Simulation summary

## PbBi<sub>2</sub> (No. 164)
r2SCAN+rVV10 results
shear modulus μ: 13 GPa
Young's modulus (Y): 35 GPa

## KCuCl<sub>4</sub> (No. 140)
r2SCAN+U+rVV10 results
net magnetization: 0.00 Bohr magnetons per atom

## InGa3Sb4 (P-43m)
r2SCAN meta-GGA results
cell volume per atom: 30.4 Å³/atom

## Mn<sub>4</sub>CuGa<sub>2</sub> (No. 139), (107)-oriented surface
r2SCAN meta-GGA results
γ<sub>surf</sub>: 1.37 J m-2

## AlBO3 (P21/c)
r2SCAN meta-GGA results
formation energy per atom: -2.92 eV per atom

## Pd<sub>3</sub>Au<sub>4</sub> (No. 12)
r2SCAN meta-GGA results
calculated band gap: 0.00 eV

## silver antimony disulfide (No. 8)
HSE06 hybrid DFT results
remark: without LO-TO splitting
top zone-centre optical mode: 307 cm-1

## LiGa<sub>3</sub>SnP<sub>4</sub> (No. 156), (11-20)-oriented surface
r2SCAN+rVV10 results
γ<sub>surf</sub>: 1.06 J m-2

## Ta<sub>5</sub>Nb<sub>2</sub> (No. 191), (10-10)-oriented surface
r2SCAN meta-GGA results
γ<sub>surf</sub>: 2.46 J m-2

## auricupride (Cu<sub>3</sub>Au)
r2SCAN, from the optical spectrum results
plasma frequency of the conduction electrons: 7.59 eV

## NiBe3 (Fm-3m)
r2SCAN meta-GGA results
shear modulus μ: 88 GPa
Young's modulus (Y): 222 GPa

## InTaWAsSe<sub>2</sub> (No. 156)
r2SCAN+rVV10 results
density: 9.36 g/cm³
cohesive energy per atom: 5.11 eV per atom
DOS at E<sub>F</sub>: 0.24 per eV per atom

## BeB2CN4 (Cm)
rev-vdW-DF2 results
net magnetization: 0.00 Bohr magnetons per atom

## BaAg2GeS4 (I-42m)
r2SCAN meta-GGA results
formation energy per atom: -0.93 eV per atom

## beryllium telluride (No. 194)
HSE06+D3 results
calculated band gap: 0.00 eV
experiment: BeTe (zincblende, F-43m): band gap 2.7 eV

## BaPd<sub>3</sub>Sb<sub>5</sub> (No. 191)
r2SCAN meta-GGA results
net magnetization: 0.00 Bohr magnetons per atom

## ZnAl<sub>4</sub>P<sub>4</sub>S (No. 160), temperature: 300, grain: 20
Boltzmann equation in PET-MAD, on a structure that the potential relaxed and DFT didn't results
average lattice thermal conductivity at 300 K for a grain size of 20 nm (BTE, machine-learning potential): 6.47 W m⁻¹ K⁻¹

## divanadium pentoxide (No. 14)
r2SCAN+U, of the electrons alone, at long wavelengths results
optical birefringence: 0.397
real part of the refractive index: 2.274
experiment: V2O5 (Pmmn): refractive index 2.42

## Ti<sub>2</sub>SnO<sub>6</sub> (No. 12), (001)-oriented surface
r2SCAN meta-GGA results
γ<sub>surf</sub>: 0.78 J m-2

## 6H-gallium monophosphide
TASK results
calculated direct–fundamental bandgap difference (TASK): 0.16 eV

## copper disulphide (No. 205)
r2SCAN, with independent particles results
optical constant k of the film at 193 nm: 1.26
film refractive index at 193 nm: 2.61

## PbPt<sub>3</sub>O<sub>6</sub> (No. 65)
r2SCAN meta-GGA results
net magnetization: 0.00 Bohr magnetons per atom

## Pt<sub>2</sub>TiO<sub>6</sub> (No. 62)
Boltzmann equation in r2SCAN+U results
relative contribution of phonon coherences to the lattice thermal conductivity at 300 K (BTE, r2SCAN+U): 1.10 %
κ<sub>lat</sub> anisotropy ratio (max/min) at 300 K from BTE calculations using r2SCAN with a Hubbard U correction: 2.49
r2SCAN+U BTE phonon thermal conductivity κ<sub>ph</sub> in the direction of poorest heat conduction at 300 K: 15.44 W m⁻¹ K⁻¹
mean relative phonon linewidth at 300 K (BTE, r2SCAN+U): 0.74 %
average lattice thermal conductivity at 300 K from the Boltzmann transport equation with r2SCAN+U: 24.10 W m⁻¹ K⁻¹

## TiV<sub>11</sub>Ga<sub>3</sub>Si (No. 8), (001)-oriented surface
DFT (PBEsol) results
γ<sub>surf</sub>: 2.40 J m-2